DFT results

formula; space group; case; functional; remark; result; expt.
NaBa4Ta3O12; Im-3m; -; MN12-SX; -; theoretical band gap 4.87 eV; -
Au2Cu3; Fdd2; -; SOGGA; -; volume 13.6 Å³ per atom; -
GaTa2Ge; P63/mmc; -; optB88-vdW; -; volume 18.3 Å³ per atom; -
rock-salt InP; Fm-3m; -; r2SCAN; without LO-TO splitting; highest zone-center phonon 155 cm⁻¹; InP (zinc blende, F-43m): highest zone-centre phonon 302 cm⁻¹ (confocal micro-Raman)
Sn2MnO2Cl2; C2/m; ferromagnetic alignment; rev-vdW-DF2; -; "lattice constant a 11.96 Å; lattice constant b 3.644 Å; lattice constant c 7.759 Å; density 4.705 g/cm³; mean distance to the nearest neighbour 2.255 Å"; -
Sn2Ge5Se3Te4; Cm; biaxial ε∥ = +3%, (100) plane; PBEsol; -; volume 27.9 Å³ per atom; -
HgPt2Ca2; Immm; -; PBEsol; -; volume 21.7 Å³ per atom; -
SnHf2GeO8; Pmmn; -; vdW-DF-cx; doubtful: it includes the strain energy of another functional's geometry; energy relative to the Immm order 30.46 meV/atom; -